First-principles data

## Si₂GeO₆ (C222, #21), +2% biaxial strain in the (100) plane
PBE+D3(BJ) results
electron band mass: 0.54 m0

## Pr₂Mn₂In (Cmce, #64)
PBE results
cell volume per atom: 24.8 Å³/atom

## barium tritelluride (P4̄2₁m, #113), +2.4% uniaxial strain along [100], other dimensions held
PBEsol results
E_strained − E_unstrained: 2.706 meV atom⁻¹
tension-positive uniaxial stress: 1.061 GPa

## Cs₂Al₂SO₃ (R3̄m, #166), -0.75% biaxial strain in the (0001) plane
PBE results
electron band mass: 0.34 m0

## CaHgZn₂S₄ (P3m1, #156)
PBEsol results
remark: doubtful: it includes the strain energy of another functional's geometry
formation energy per atom: -0.85 eV per atom

## PtPdSi₂ (Pmn2₁, #31)
AM05 results
electronic DOS in a window of about ±0.2 eV centered on the Fermi energy: 0.230 states/eV per atom

## NiFe (Fmmm)
PBE results
electronic DOS in a window of about ±0.4 eV centered on the Fermi energy: 0.970 states/eV per atom
degree of spin polarisation around EF: -36.93 %
highest spin moment of any atom: 2.598 μB
measured: NiFe (alloy, Fm-3m): ordered moment = 2.6 μB (for Fe, neutron diffuse scattering)

## ordered PbS₀.₅Se₀.₅, 2D slab, +1% biaxial strain in its plane
LDA results
valence band maximum below the vacuum level: 4.65 eV

## α-quartz silica
r2SCAN results
cell volume per atom: 12.6 Å³/atom
measured: volume = 12.56 Å³/atom (diffraction)

## TaWMo₂P₄ (Pmm2, #25)
r2SCAN results
formation energy per atom: -0.70 eV per atom

## YSc₂GaN₄ (I4/mmm, #139)
PBEsol results
formation energy per atom: -1.42 eV per atom

## Zn₄SnSe₅ (R3̄m, #166)
PBEsol results
formation energy per atom: -0.40 eV per atom

## SrTiN₂ (P4/nmm, #129)
r2SCAN results
theoretical direct band gap: 1.165 eV
measured: band gap = 1.63 eV (polycrystal, optical absorption edge)

## RhCo₃ (Pm3̄m, #221)
PBE results
lattice parameter a: 3.623 Å
mass density: 9.768 g cm⁻³
⟨dNN⟩: 2.562 Å

## ordered WS₁.₂₅Se₀.₇₅ (Pm, #6)
PBE+D3(BJ) results
cell volume per atom: 18.3 Å³/atom

## Na4SSe (P4/mmm)
PBEsol results
remark: without LO-TO splitting
highest optical phonon frequency at Γ: 239 cm^-1